Simulation summary

We ran DFT (PBE) on A-site-ordered perovskite BaLaCo₂O₆ (+3% shear strain between [001] and [110]) and found that its mean distance to the nearest neighbour is 2.085 Å, its shortest distance from Ba to its first shell of neighbours is 2.770 Å and its longest distance from Ba to its first shell of neighbours is 2.877 Å.

When Al₄SbAs₃ (space group Pmm2) is calculated with PBE+D3(BJ), the volume is 24.3 Å³ per atom.

When AlSc₅GaN₇ (space group Cm) is calculated with DFT-LDA (remark: doubtful: it includes the strain energy of another functional's geometry), the formation energy is -1.95 eV per atom.

In experiments on InN (P63mc), the band gap is 0.7 eV (approximate). We ran r²SCAN+rVV10 on rock salt indium nitride and found that its computed band gap is 0.46 eV.

When Zr₆AlSiC₄ (space group P-6m2) is calculated with PET-OMat-S (machine-learned potential), the elastic constant C44 is 101.8 GPa.

We ran DFT (r2SCAN) on NiRu (space group R-3m) (+1.2% biaxial strain in the (0001) plane) and found that its volume is 12.5 Å³ per atom.

When MnZnO₃ (space group R32) (-3% biaxial strain in the (0001) plane) is calculated with DFT (PBEsol), the computed band gap is 1.16 eV.

When SnSiGe2 (space group R3m) (+1.6% biaxial strain in the (0001) plane) is calculated with DFT (PBE), the volume is 26.5 Å³ per atom.

We ran DFT (r2SCAN) on Ta2Br (space group C2/m) and found that its mean distance from the Br site to its 12 nearest neighbours is 3.075 Å.

Experiment gives Ag (Fm-3m) a volume of 17.05 Å³/atom (293 K, diffraction). We ran rev-vdW-DF2 on silver (space group Im-3m) and found that its volume is 17.6 Å³ per atom.

We ran HSE06@PBE on Hf2GeSiO8 (space group I-4m2) (+3% shear strain between [110] and [001]) and found that its computed smallest direct gap is 6.777 eV.

We ran BLYP+D3(BJ) on InAl₂GaO₆ (space group R3) (+1% biaxial strain in the (0001) plane) (remark: doubtful) and found that its hole mass (harmonic mean over directions) is 1.874 m_e.